Calculated properties

When Cu3ZnSSe3 (Pm, monoclinic) is calculated with PET-OMat-S (machine-learned potential), the volume is 20.5 Å³/atom.
We ran DFT-r2SCAN on Hf2Ni (I4/mcm, tetragonal) and found that its volume is 17.6 Å³/atom. As measured, it has a volume of 17.95 Å³/atom (diffraction).
We ran MS2 on Cs2PtC2 (P-3m1, trigonal) and found that its volume is 29.1 Å³/atom. Measurements on it find a volume of 28.71 Å³/atom (diffraction).
When LiFeP2O7 (P21, monoclinic) (spins alternating (001) planes) is calculated with DFT-PBE, the volume is 12.3 Å³/atom. When LiFeP2O7 (P21) is measured, the volume is 11.51 Å³/atom (diffraction).
When AlB2N3 (P63mc) is calculated with DFT-PBEsol, the volume is 7.4 Å³/atom.
When Cu2CdZnO4 (P4/mmm, tetragonal) is calculated with DFT-PBE, the volume is 11.0 Å³/atom.
We ran DFT-PBEsol on SnSi3 (Fmm2) (+0.75% biaxial strain in the (010) plane) and found that its volume is 24.7 Å³/atom.
We ran DFT-PBE on LaScO3 (P3m1, trigonal) (at 3 GPa) and found that its volume is 13.8 Å³/atom. In the lab, LaScO3 (Pnma) at ambient pressure shows a volume of 13.31 Å³/atom (diffraction).
We ran CHGNet 0.3.0 (machine-learned potential) on FeNiO2 (C2/m) (remark: doubtful: it relaxed to a cell whose proportions differ from the given one's by over 8%) and found that its volume is 9.9 Å³/atom.
When GeSiO4 (I-4, tetragonal) (+2% uniaxial strain along [001]) is calculated with PET-OMat-S (machine-learned potential), the volume is 16.0 Å³/atom.
When half-Heusler LuNiBi (-1% biaxial strain in the (001) plane) is calculated with MACE-MPA-0+D3(BJ) (machine-learned potential), the volume is 20.8 Å³/atom.
We ran DFT (LDA) on Ca2TaPbO6 (P4/mmm) (at 2.5 GPa) and found that its volume is 14.0 Å³/atom.
We ran DFT-PBEsol on Al4P2AsSb (P-42m, tetragonal) and found that its volume is 23.1 Å³/atom.
We ran DFT-PBEsol on Mg3Zn5O8 (Pm, monoclinic) (-1% uniaxial strain along [001]) and found that its volume is 11.8 Å³/atom.
When NdPr4Ni2Zn3 (P4/mmm) is calculated with DFT-PBE, the volume is 24.0 Å³/atom.
When β-TiPt is calculated with DFT-PBE, the volume is 16.1 Å³/atom. Experiment gives TiPt (Pm-3m) a volume of 16.26 Å³/atom (diffraction).
We ran DFT-PBE on Pb2FeNbO6 (P4/mmm, tetragonal) (+1.2% biaxial strain in the (001) plane) (remark: not the ground state) and found that its volume is 13.2 Å³/atom.
When LaAg (Pm-3m, cubic) is calculated with DFT-r2SCAN, the volume is 27.7 Å³/atom. When LaAg (Pm-3m) is measured, the volume is 26.58 Å³/atom (diffraction).
When 4H-SiC (P63mc) (-1.6% biaxial strain in the (0001) plane) is calculated with DFT-r2SCAN, the volume is 10.0 Å³/atom. In the lab, unstrained SiC (R3m) shows a volume of 10.36 Å³/atom (diffraction).
We ran SevenNet-0 (machine-learned potential) on Co2NiCu (P-6m2, hexagonal) and found that its volume is 11.2 Å³/atom.
We ran GFN1-xTB (tight binding) on GeBi4Te7 (P-3m1, trigonal) (at 1 GPa) and found that its volume is 28.5 Å³/atom.
We ran DFT-PBE on LuAu3Al7 (R-3c, rhombohedral) (-0.5% uniaxial strain along [11-20]) and found that its volume is 18.0 Å³/atom. Experimentally, unstrained LuAu3Al7 (R-3c) has a volume of 17.52 Å³/atom (diffraction).
When BeTe (F-43m) is calculated with PET-OMAD-S (machine-learned potential), the volume is 22.1 Å³/atom.
When Hf5C2N3 (R-3m, rhombohedral) (+2.4% biaxial strain in the (0001) plane) is calculated with MACE-MPA-0 (machine-learned potential), the volume is 12.3 Å³/atom.